DFT results

With PBEsol, we obtain for BeGeCTe [I2$_{1}$2$_{1}$2$_{1}$] ([100] axis strained uniaxially by -0.8%) a volume of 16.6 Å³/atom.
With r2SCAN, we obtain for thiospinel nickel cobalt sulphide (remark: doubtful: it includes the strain energy of another functional's geometry) an energy of formation of -0.56 eV/atom.
With LDA, we obtain for NbMnSi [P$\bar{6}$2m] (remark: doubtful: a missing or small moment may come from starting with too little spin, or none) a density of states within about 0.2 eV of the Fermi level of 0.992 states/eV per atom and a largest spin moment on one atom of 0.000 μB.
Calculations on ordered Sn$_{0.5}$Si$_{0.5}$O$_{2}$ [C2] ([010] axis strained uniaxially by -0.8%) with PBEsol (remark: doubtful) yield a hole mass (harmonic mean over directions) of 6.364 m_e.
With PBE+D3(BJ), we obtain for AlB$_{5}$P$_{6}$ [Amm2] a volume of 16.3 Å³/atom.
Calculations on ordered HgS$_{0.5}$Te$_{0.5}$ [P3m1] (using the Cd$_{2}$STe cell parameters) with MACE-MPA-0 (machine-learned potential) yield a lowest optical phonon at the zone centre (negative if imaginary) of 24.75 cm⁻¹.
With MACE-MPA-0 (machine-learned potential), we obtain for ScInAlN$_{3}$ [P3m1] a lowest optical phonon at the zone centre (negative if imaginary) of 120.3 cm⁻¹.
With PBEsol, we obtain for a two-dimensional crystal of bismuth thiobromide (in-plane ε$_{xx}$ = ε$_{yy}$ = -1.5%) an energy relative to the unstrained cell of 3.678 meV/atom and a mean in-plane stress, positive in tension of -0.962 N/m.
Calculations on strontium diiodide [Fm$\bar{3}$m] (+3% biaxial (001) strain at constant perpendicular cell length) with GLLB-SC yield a calculated band gap of 5.63 eV.
With LDA, we obtain for ordered Sn$_{0.5}$Si$_{1.5}$GeC [Pmm2] (+3% isotropic strain within the (001) plane) a calculated band gap of 0.00 eV.
With r2SCAN, we obtain for Ga3AsSb2 [Imm2] (on the lattice of In3AsSb2) a lowest optical phonon at the zone centre (negative if imaginary) of 79.35 cm⁻¹.
Calculations on ordered W$_{0.5}$Mo$_{0.5}$SeTe [P3m1] (P = 3 GPa) with PBE+D3(BJ) yield a change in volume of -4.770 %.
With PBE, we obtain for 10H-zinc monosulfide [P6$_{3}$mc] a volume of 20.2 Å³/atom. When it is measured, the volume is 19.76 Å³/atom (10-layer polytype, diffraction).
With PET-MAD-S 1.6 (machine-learned potential), we obtain for rock-salt vanadium(III) nitride (remark: without LO-TO splitting) a top optical phonon of 352 cm-1.
With PBEsol, we obtain for a two-dimensional crystal of MnFeSSe (uniaxially strained in-plane by +2.4%, normal to a shortest lattice vector) (remark: doubtful) a transverse strain in the plane of -0.581 %.
With PBEsol, we obtain for AuSn$_{2}$ [Fm$\bar{3}$m] a density of 9.683 g/cm³, a mean distance to the nearest neighbour of 2.892 Å, a lattice constant a of 6.679 Å and a mean distance from the Au site to its 8 nearest neighbours of 2.892 Å. As measured, AuSn2 (Pbca) has a density of 10.168 g/cm³ (296.9 K, specific gravity of alloy at this composition).